DFT results

compound, symmetry, system, method, remark, result, lab value
Mg3ZnO4, Pmm2, +1.5% biaxial strain in the (001) plane, DFT (PBEsol), -, average volume per atom 11 A^3/atom, -
InN, F-43m, +2.4% biaxial strain in the (001) plane, DFT (r2SCAN), -, wavenumber of the lowest-lying optical phonon at the Brillouin zone centre (negative if imaginary) 429.4 cm-1; average lattice thermal conductivity at 300 K 111.4 W/m·K; lattice thermal conductivity perpendicular to the c axis at 300 K 113.2 W/m·K; c-axis lattice thermal conductivity at 300 K 107.8 W/m·K; direction-averaged lattice contribution to the thermal conductivity at 300 K with every element isotopically pure 112.8 W/m·K, "unstrained InN (P63mc): thermal conductivity = 1.2 W/(cm K), thermal conductivity = 120 W/(m K) (295 K); unstrained InN (wurtzite, P63mc): thermal conductivity = 1 W/(cm K), or 100 W/(m K) (300 K)"
monoclinic nickel tungsten boride NiW3B4, "Cm, no. 8", +5.4% [100]/[010] shear strain, MGGAC, -, computed band gap 0.0 eV, -
γ′-trinickel aluminide, "Pm-3m, no. 221", +2% uniaxial strain parallel to [001], DFT (r2SCAN), -, D_calc 7.649 g/cm3; average nearest-neighbour interatomic distance 2.476 Å; shortest Ni nearest-neighbour distance 2.476 Å; longest Ni–neighbour distance in the first coordination sphere 2.510 Å; average lateral strain -0.713 %, unstrained Ni3Al (Pm-3m): density = 7.5 g/cm³
hexagonal Ti-Zr compound TiZr2, "P6/mmm, no. 191", -, r²SCAN+D3(BJ)-ATM, -, DOS within ~0.2 eV of EF 0.999 states/eV per atom; mean Fermi velocity ⟨vF⟩ 2.942 10⁵ m/s, -
Ta2VAlN2, P4/nmm, -, DFT (PBEsol), -, bulk resistivity at room temperature 44 μΩ-cm, -
cubic Mg2Sc6NO, "Fm-3m, no. 225", -, hybrid DFT (HSE06), -, average volume per atom 18 A^3/atom, -
monoclinic Sn2HfSiO8, "C2/m, no. 12", -, DFT (r2SCAN), -, directionally averaged hole effective mass (harmonic mean) 1.691 mₑ; modulus of rigidity (Hill average) 117.3 GPa; Young's modulus (Voigt–Reuss–Hill average) 300.6 GPa; ν_VRH 0.282; aggregate compressional wave velocity VP 7.322 km/s, -
rhombohedral ordered Cd0.4Mg0.6S0.4Te0.6, "R3m, no. 160", -, r²SCAN+rVV10, -, formation energy per atom -0.9 eV per atom, -
SnSb2Te4, R-3m, "-1.5% uniaxial strain along [1-100], other dimensions held", r²SCAN+rVV10, without LO-TO splitting, ω_max(Γ) 171 cm-1, unstrained SnSb2Te4 (R-3m): highest zone-centre phonon = 160.9 cm⁻¹ (Raman scattering)
tetragonal Y-Ni-Ga compound YNi2Ga4, "I4/mmm, no. 139", -, DFT (r2SCAN), -, bulk resistivity at room temperature 48 μΩ-cm, -
Al5BN6, P31m, -, DFT (r2SCAN), -, a 5.237 Å; lattice parameter c 4.828 Å; D_calc 3.327 g/cm3; average nearest-neighbour interatomic distance 1.763 Å; shortest B nearest-neighbour distance 1.600 Å; longest B–neighbour distance in the first coordination sphere 1.646 Å, -